* CdHg<sub>5</sub>STe<sub>5</sub> [Cm, #8], neutral tellurium-on-mercury antisite (Te<sub>Hg</sub>) (site 5 of 5), 36-atom host supercell, chemical potentials taken from the elemental phases: PBEsol defect formation energy 1.59 eV
* tetragonal SrHfO3 [I4/mcm], K substituting for Sr, 1 in 6: PBEsol (remark: doubtful: the moment doesn't fit the electron count, so bands are partly filled on this k-mesh) net spin moment of the cell 0.648 μB, largest spin moment on one atom 0.049 μB
* ZrAuZn<sub>2</sub> [F-43m, #216], neutral vacancy on the zinc sublattice (V<sub>Zn</sub>) (next to 4 Zn and 4 Zr), 32-atom host supercell, chemical potentials taken from the elemental phases: SevenNet-l3i5 (machine-learned potential) defect formation energy -0.28 eV
* GaBNP [C2/m], sheet, 5 layers: HISS+SOC ionization potential 6.16 eV
* Mg3Pd3Ga2 [Cmcm], (110) surface, 7.7 Å film: HSE06 work function 3.87 eV
* Ga<sub>6</sub>N<sub>2</sub>P<sub>3</sub>As [P3m1, #156], neutral vacancy on the phosphorus sublattice (V<sub>P</sub>) (site 1 of 3), 36-atom host supercell, chemical potentials taken from the elemental phases: TM (remark: doubtful: it includes the strain energy of another functional's geometry) defect formation energy 2.75 eV
* Mg<sub>14</sub>ZnGa [P-6m2, #187], neutral vacancy on the magnesium sublattice (V<sub>Mg</sub>) (next to 1 Ga, 10 Mg and 1 Zn), 48-atom host supercell, chemical potentials taken from the elemental phases: PET-OMAD-S (machine-learned potential) defect formation energy 0.72 eV
* Ag<sub>3</sub>Al<sub>7</sub>, (110)-oriented slab, approx. thickness: 12 Å, orientation: {551} (parent cubic basis), substitution: Sn for outermost Al: r²SCAN (remark: doubtful) density of states within about 0.2 eV of the Fermi level 0.317 states/eV per atom
* Al3P2Sb [I-4m2]: r²SCAN computed widest gap near the Fermi level 1.325 eV, computed gap between filled and empty levels 1.325 eV
* Ni2AuCuSn4 [P-3m1], Bi substituting for Sn (next to 3 Cu and 3 Ni), 1 in 16: r²SCAN substitution energy 0.41 eV
* Sr<sub>2</sub>NiCuSb<sub>2</sub> [P-6m2, #187], substitutional iron on the nickel site (Fe<sub>Ni</sub>), sublattice concentration 1/4: vdW-DF2 spin polarisation near the Fermi level -4.68 %, net spin moment of the cell 2.653 μB, largest spin moment on one atom 2.767 μB
* scrutinyite-type SnO<sub>2</sub>, substitutional copper on the tin site (Cu<sub>Sn</sub>), sublattice concentration 1/16: HLE16 (remark: doubtful) computed widest gap near the Fermi level 0.613 eV [observed: SnO2 (Pbcn): band gap 3.74 eV (film, optical transmission)]
* V<sub>2</sub>WTa<sub>2</sub>C<sub>5</sub> [R3m, #160], neutral vacancy on the carbon sublattice (v<sub>C</sub>) (site 3 of 5), cell size N<sub>atoms</sub> = 40: PBEsol (remark: doubtful: the cells may differ in a second way, such as a distortion that only some of them made, so their differences needn't come from the stated change) density of states within about 0.4 eV of the Fermi level 0.462 states/eV per atom
* In3GaPSb3 [R3m], (11-20) surface, 6.6 Å film: HISS computed smallest direct gap 1.203 eV
* Zn<sub>2</sub>SiO<sub>4</sub>-V [Imma, #74], substitutional silver on the zinc site (Ag<sub>Zn</sub>) (site 2 of 3), sublattice concentration 1/8: r2SCAN+rVV10 substitution energy 3.91 eV
* Pd<sub>2</sub>Cu<sub>3</sub>Ga<sub>8</sub> [Cmmm, #65]: PBEsol density of states within about 0.4 eV of the Fermi level 0.307 states/eV per atom, shear modulus (Hill average) 29.19 GPa, Young's modulus (Hill average) 79.89 GPa, Poisson's ratio (Hill average) 0.368, longitudinal speed of sound in a polycrystal 4.221 km/s, transverse speed of sound in a polycrystal 1.927 km/s